Computed values

Calculations on YCoB4 (Cmmm) with r2SCAN meta-GGA yield a shear modulus of 173.8 GPa and a Young's modulus of 401 GPa.
Calculations on AgLiB2O4 (P-1) with r2SCAN+rVV10 yield a net magnetic moment of 0.0 μB per atom.
With DFT (PBE), we obtain for Ni2Ce3B2N3 (I4/mmm) a bulk modulus of 167 GPa.
Calculations on Sc2IrC2 (I4/mmm) with r2SCAN meta-GGA yield a density of 7.58 g/cm³, an energy above competing phases of 223 meV/atom, a cohesive energy of 6.58 eV/atom and a states at Fermi level of 0.55 per eV per atom.
With r2SCAN meta-GGA, we obtain for Fe5CaAs3 (P21/m) a largest atomic moment of 3.06 μB, a magnetisation of 0.75 T, a size of the spin polarisation at Fermi level of 2 % and a lead of parallel spins over the best other order of -35 meV per magnetic atom.
With r2SCAN meta-GGA, we obtain for Cr2NbWO8 (Cm) a density of 5.70 g/cm³ and a cohesive energy of 6.14 eV/atom.
Calculations on Au5Ag3Se4 (P1) with DFT (PBEsol) yield a net magnetic moment of 0.0 μB per atom.
With r2SCAN meta-GGA, we obtain for AlCo8 (R-3) a volume of 11 Å³ per atom.
With r2SCAN meta-GGA, we obtain for TaLu2NaO4F4 (I-42m) a formation energy of -3.7 eV per atom.
Calculations on C4H8S2Br2 (C2) with r2SCAN+D4 yield a formation energy of -0.1 eV per atom.
Calculations on AlZnPSe (Pmn21) with DD-RSH-CAM with spin-orbit coupling yield a theoretical band gap of 3.4 eV.
With r2SCAN+U, we obtain for NiCdCs2F6 (Fm-3m) a volume of 16 Å³ per atom.
With vdW-DF3-opt2, we obtain for Ir3SBr7 (P3m1) a formation energy of -0.3 eV per atom.
Calculations on KBaCu4O4 (I-4m2) with DFT (PBEsol) yield a density of 5.13 g/cm³ and a states at Fermi level of 0.71 per eV per atom.
With HSE06 hybrid DFT, we obtain for Fe8Si3O16 (Pm) a volume of 10 Å³ per atom.
With r2SCAN meta-GGA, we obtain for Fe2ThSi2 (I4/mmm) (transition: Néel) an energy of disordered spins above the order of 121 meV per spin, a share of their size that disordered spins keep of 93 % and a change of pressure as the spins disorder of -0.7 GPa.
With r2SCAN+rVV10, we obtain for CdAg2BaSb2 (R-3m) a volume of 28 Å³ per atom.
With r2SCAN meta-GGA, we obtain for scandium borate (R32) a theoretical least direct gap of 4.73 eV.
With DFT (PBE), we obtain for Mn2Gd5O12 (C2/m) a density of 7.16 g/cm³, an energy above competing phases of -12 meV/atom, a cohesive energy of 6.23 eV/atom and a states at Fermi level of 0.37 per eV per atom.
Calculations on Rb2CoCrS4 (C2/m) with r2SCAN+rVV10 yield a net magnetic moment of 0.0 μB per atom.
With DFT (PBE), we obtain for Be6Ca (Pm-3m) a formation energy of 0.8 eV per atom.
Calculations on Ca2AlAsO6 (P21/c) with HSE06 hybrid DFT yield a net magnetic moment of 0.0 μB per atom.
With r2SCAN+rVV10, we obtain for LiAlP2S6 (C2/c) a theoretical band gap of 3.0 eV.
With r2SCAN meta-GGA, we obtain for Co4VTiSi2 (P4/mmm) a volume of 11 Å³ per atom.
With r2SCAN meta-GGA, we obtain for strontium bromide (Pbcn) a volume of 38 Å³ per atom. Experimentally, SrBr2 (P4/n) has a volume of 32.08 Å³/atom (diffraction).
Calculations on Al2PdLi (Fm-3m) with DFT (PBE) yield a volume of 14 Å³ per atom. When it is measured, the volume is 13.81 Å³/atom (diffraction).
Calculations on MgCeF6 (R-3) with r2SCAN+U yield a bulk modulus of 9 GPa.
With r2SCAN meta-GGA, we obtain for BiGdF6 (P21/m) a volume of 13 Å³ per atom.
Calculations on CsBi2O3I (R3m) with r2SCANh yield a volume of 31 Å³ per atom.
Calculations on Cd2Ba2P2Te (R-3m) with r2SCAN+rVV10 yield a theoretical band gap of 1.0 eV.
Calculations on Ni3Sb2S2 (R-3m) with r2SCAN+rVV10 yield a volume of 17 Å³ per atom.
With r2SCAN meta-GGA, we obtain for Li2BeO2 (I-42d) a density of 2.50 g/cm³, an energy above competing phases of 85 meV/atom and a cohesive energy of 4.83 eV/atom.